Simulation summary

Ca4As2BrI in R-3m (+3% shear strain between [11-20] and [1-100]) was studied in r2SCAN0, where its theoretical direct gap E_g,dir equals 3.263 eV.

black orthorhombic cesium lead triiodide was studied in r2SCAN+SOC, where its theoretical direct gap E_g,dir equals 2.233 eV.

BaHfN2 in P4/nmm was studied in LDA, where its theoretical direct gap E_g,dir equals 1.159 eV. Experiment gives it a smallest direct gap of 2.18 eV (298 K, diffuse reflectance).

K3La3S3Te2Se in Cm was studied in HSE06, where its theoretical direct gap E_g,dir equals 3.003 eV.

Within TASK, Hf2N2S in Immm is found to have a theoretical direct gap E_g,dir of 2.978 eV.

Within TASK, CsYTeSe in R3m (in the CsAcTeSe lattice) is found to have a theoretical direct gap E_g,dir of 3.570 eV.

ordered Ga0.25Al0.75N in P-4m2 (+2% isotropic strain within the (100) plane) was studied in PBEsol+D3(BJ), where its theoretical direct gap E_g,dir equals 3.013 eV. Experimentally, Ga0.25Al0.75N (alloy, wurtzite, P63mc) has a band gap of 5.25 eV (film, 300 K, deep-UV photoluminescence).

Ga4Al3PAs6 in R3m was studied in optB86b-vdW, where its theoretical direct gap E_g,dir equals 0.877 eV.

β-hafnium molybdate (+1% isotropic strain within the (001) plane) was studied in r2SCAN+rVV10, where its theoretical direct gap E_g,dir equals 3.399 eV.

PbCdTe2 in P3m1 was studied in HISS, where its theoretical direct gap E_g,dir equals 1.680 eV.

Within HSE06, Cs2K2ZnAs2 in R-3m is found to have a theoretical direct gap E_g,dir of 1.556 eV.

Within HSE06, BaMg2P2 in I4/mmm is found to have a theoretical direct gap E_g,dir of 1.973 eV.

Within HSE06, Al3P2Sb in I-4m2 (-2% isotropic strain within the (001) plane) is found to have a theoretical direct gap E_g,dir of 1.859 eV.

Within B3PW91, Zn2GeTe4 in I-42m (uniaxial [100] strain of -1.5%) is found to have a theoretical direct gap E_g,dir of 2.083 eV.

Within MS1, ordered In0.5Al0.5P in Pmm2 is found to have a theoretical direct gap E_g,dir of 1.927 eV. Measurements on In0.5Al0.5P (alloy, F-43m) find a smallest direct gap of 2.61 eV (film, 6e+17 carriers per cm³, p-type cladding layer in laser structure, photoreflectance).

Within rSCAN, L21 TiRu2Sn (remark: doubtful: the gap is so narrow that the bands may be crossed or inverted) is found to have a theoretical direct gap E_g,dir of 0.204 eV.

Within HSE06, Ba2Ag2S2Se in C2/m (+3% biaxial strain in the (001) plane) is found to have a theoretical direct gap E_g,dir of 2.031 eV, a strain energy E_s of 12.97 meV/atom and an average in-plane stress (tensile positive) of 2.275 GPa.

Within HSE06, Pb4SSe2Te in P4/mmm (-0.5% isotropic strain within the (001) plane) is found to have a theoretical direct gap E_g,dir of 0.515 eV.

Within LDA, KMgPCl6 in P312 (+3.6% (10-10) biaxial strain, out-of-plane dimension fixed) is found to have a theoretical direct gap E_g,dir of 3.140 eV.

Within GW (G0W0 from PBEsol), sinoite (disilicon dinitride oxide) is found to have a theoretical direct gap E_g,dir of 7.137 eV.

Within HSE06, rutile germania (+1% isotropic strain within the (110) plane) is found to have a theoretical direct gap E_g,dir of 3.415 eV. Experimentally, unstrained GeO2 (rutile, P42/mnm) has a band gap of 4.68 eV (10 K, optical absorption).

Pb2Zn3Se3Te2 in R3m was studied in PBEsol, where its theoretical direct gap E_g,dir equals 0.579 eV.

BaV2O6 in Pbam (on the lattice of BaNb2O6) was studied in HISS, where its theoretical direct gap E_g,dir equals 3.719 eV.

Within HLE16, YIn3O6 in R3 is found to have a theoretical direct gap E_g,dir of 3.151 eV.

lithia in P42/mnm (initial space group P42/mnm) was studied in DD-r2SCANH, where its theoretical direct gap E_g,dir equals 6.893 eV.

Ba2ZrTiO6 in C2/m (on the lattice of Sr2ZrTiO6) was studied in HSE06, where its theoretical direct gap E_g,dir equals 4.053 eV.

Within HSE06, Cd2HgSeTe2 in Cm is found to have a theoretical direct gap E_g,dir of 0.865 eV.

platinum(IV) oxide in P-3m1 (in the NiO2 lattice) was studied in HSE06+D3, where its theoretical direct gap E_g,dir equals 3.397 eV.

tricalcium silicate in P-43m was studied in DD-RSH-CAM, where its theoretical direct gap E_g,dir equals 6.730 eV.

Within WC, InHCl in Immm is found to have a theoretical direct gap E_g,dir of 2.377 eV.

Within HSE06, Al4PAs2Sb in P-42m is found to have a theoretical direct gap E_g,dir of 1.263 eV.

Ge5SSe3Te in R3m (at 1.5 GPa) was studied in HSE06, where its theoretical direct gap E_g,dir equals 0.698 eV.